DFT results

| Formula | Space group | Case | Functional | Remark | Result | experimental value |
|---|---|---|---|---|---|---|
| Co3 Cu1 V1 | R-3m | - | r²SCAN | the magnetic order is undecided | maximum local moment m_max 1.50 μB; spontaneous magnetization 0.00 T; spin polarization ratio at the Fermi energy (absolute value) 0.00 % | - |
| OsAs2Se | P1 | temperature: 300, doping: 20 | a constant relaxation time in r²SCAN with spin-orbit coupling | - | n-type Seebeck coefficient S (CRTA, n = 10²⁰ cm⁻³, T = 300 K) -58 uV/K; CRTA Seebeck coefficient α at a p-type carrier density of 10²⁰ cm⁻³ and 300 K 73 uV/K | - |
| CF-type calcium monoaluminate | - | ion: O, by: vacancy, directions: 3 | r²SCAN (on a learned potential's structures, which DFT didn't relax again where its forces were small, with any size correction from that potential's own relaxations) | - | activation barrier for oxygen vacancy migration in three dimensions 1.43 eV | - |
| MnFe3Co4 | Im-3m | dilute Cu solute | r²SCAN | - | copper heat of solution 0.82 eV; enthalpy of solution of Cu at saturation 0.82 eV; Cu-induced volume change per dopant atom 1.3 Å3; heat of solution at saturation minus that from the element 0.00 eV | - |
| fluorite-type cobaltous fluoride | - | - | r²SCAN+U | - | net magnetic moment μ 0.00 μB per atom | - |
| Ge6 In1 Se8 | R-3 | - | r²SCAN+rVV10 | - | theoretical density 5.19 g/cc; formation energy ΔEcp relative to the most competing phases 117 meV per atom; cohesive energy Ec 3.46 eV per atom; DOS at the Fermi level 0.38 per eV per atom | - |
| (10-1) S5 Sc3 Tl1 surface | P2_1/m | - | the study of adsorption in HSE06+D4 (starting from r²SCAN's structures) | - | E_ads of CO (HSE06+D4) -0.56 eV | - |
| K3H(CO3) | R-3c | - | derived from HSE06, and from the study of self-trapping (r²SCAN+rVV10, with the carrier's self-interaction removed), with any spin-orbit correction | - | computed energy gap, corrected for any spin-orbit coupling, minus the depth of the self-trapped hole (STH) state measured from the VBM 4.56 eV | - |
| nickel(II) molybdate | P2/c | - | r²SCAN+U+rVV10 | - | computed minimum vertical gap between the valence and conduction bands 2.94 eV; computed band gap in the presence of spin-orbit coupling 2.88 eV | band gap = 1.7 eV (polycrystal, 295 K, optical reflectance edge) |
| As2 Nb1 Rb1 Si10 Ti4 Zr1 | Pmm2 | - | r²SCAN | - | E_f -0.61 eV per atom | - |
| TiTaN2 | Cm | - | r²SCAN | - | net magnetic moment μ 0.00 μB per atom | - |
| Se2 Ta5 | I4/mmm | - | r²SCAN+D4 | - | theoretical density 13.27 g/cc; formation energy ΔEcp relative to the most competing phases 1 meV per atom; DOS at the Fermi level 0.62 per eV per atom | - |
| CoAl2O4 | Fd-3m | - | r²SCAN+U+rVV10 | - | maximum local moment m_max 2.49 μB; spontaneous magnetization 0.00 T; energy advantage of parallel spin alignment over the best alternative arrangement -11 meV per magnetic atom | ordered moment = 2.4 μB (spinel, powder, for Co, 1.6 K, zero-field 59Co NMR with measured hyperfine coupling) |
| In1 N5 Ti4 | R-3m | - | r²SCAN | - | volume per atom 10.1 Å³/atom | - |
| (10-11) As5 Ga1 In4 surface | R3m | - | r²SCAN | - | specific surface energy 0.75 J/m^2 | - |
| Au1 Mo4 Pd3 | P4mm | - | PBEsol | - | theoretical density 12.37 g/cc; formation energy ΔEcp relative to the most competing phases 60 meV per atom; DOS at the Fermi level 0.61 per eV per atom | - |